DFT results

1. inverse spinel Fe2NiO4 in Imma, #74: LAK spin moment of Ni 1.62 μB, spin moment of Fe 3.91 μB; vs observed: Fe2NiO4 (Fd-3m): ordered moment = 2.22 μB (for Ni, octahedral site, neutron diffraction); Fe2NiO4 (inverse spinel, Fd-3m): ordered moment = 4.73 μB (for Fe, octahedral B site, neutron diffraction)
2. cubic La2O3 in Ia-3, #206: SCAN volume 18.2 Å³/atom; vs observed: volume = 18.62 Å³/atom (diffraction)
3. TlCl in Pm-3m: DFT-PBEsol volume 26.8 Å³/atom; vs observed: volume = 29.68 Å³/atom (diffraction)
4. HgBaSe2 in Pmc2_1, #26: B3LYP lattice constant a 4.478 Å, lattice constant b 15.433 Å, lattice constant c 7.857 Å; vs observed: a = 4.358, b = 14.881, c = 7.59 Å (153 K, diffraction, on the paper's own axes)
5. orthorhombic PbCsBr3: B3LYP theoretical least direct gap 3.30 eV
6. Ca4GdO10B3 in Cm, #8: revPBE+D3 (remark: in its own antiferromagnetic order) net magnetic moment 0.00 μB/atom
7. Tb2Ba3P4S16 in Pbcn, #60, structure from r2SCAN relaxation: an optimally tuned hybrid (remark: 4f levels left out) theoretical least direct gap 4.24 eV
8. orthorhombic perovskite ZrCaO3: r²SCAN+D4 bulk modulus 165 GPa; vs observed: bulk modulus = 154 GPa (high-pressure diffraction)
9. double perovskite WZnBa2O6, structure from r2SCAN relaxation: HSE06 with spin-orbit coupling theoretical least direct gap 4.54 eV
10. CrAs in Pnma: LAK bulk modulus 94 GPa
11. Rb2CuCl4 in Cmce: r²SCAN+D4 bulk modulus 19 GPa
12. CuDyGe in P6_3mc, #186: HSE06+D3 volume 17.7 Å³/atom
13. In2Eu3P4 in Pnnm, #58: DFT-PBEsol volume 23.6 Å³/atom; vs observed: volume = 25.59 Å³/atom (90 K, diffraction)
14. tetragonal CeC2 in I4/mmm: MACE-MPA-0 (a learned potential that was trained on PBE), at its own relaxed structure and not DFT's volume 14.9 Å³/atom; vs observed: volume = 16.21 Å³/atom (diffraction)
15. TaGa3Sr3Si2O14 in P321, #150: B3LYP theoretical band gap 5.96 eV
16. BiBa6B3S12 in P2_1/c, #14: DFT-PBE lattice constant a 13.048 Å, lattice constant b 21.271 Å, lattice constant c 8.543 Å, cell angle β 102.09 degrees